- orthorhombic iron(III) arsenate (FeAsO$_{4}$) (space group C222$_{1}$): r2SCAN+U mean atomic volume 16.1 A^3/atom; vs measured: FeAsO4 (P21/c): volume 12.36 Å³/atom (diffraction)
- tetragonal Gd$_{2}$PbSe$_{4}$ (space group I$\bar{4}$2d): r²SCAN mean atomic volume 25.4 A^3/atom
- rhombohedral Fe$_{9}$Si$_{3}$O$_{16}$ (space group R3m): r2SCAN+U mean atomic volume 10.2 A^3/atom
- TbReSi2 (space group Cmcm): GGA-PBE mean atomic volume 18.1 A^3/atom
- monoclinic B$_{2}$C (space group Cm): HSE mean atomic volume 9.5 A^3/atom
- hexagonal Au$_{4}$Lu$_{2}$Pr$_{3}$ (space group P6$_{3}$/mcm): r²SCAN mean atomic volume 25.8 A^3/atom
- MgZr2 (space group I4/mmm): r²SCAN mean atomic volume 23.2 A^3/atom
- trigonal AlLi$_{2}$NaH$_{6}$ (space group P$\bar{3}$): GGA-PBEsol mean atomic volume 9.7 A^3/atom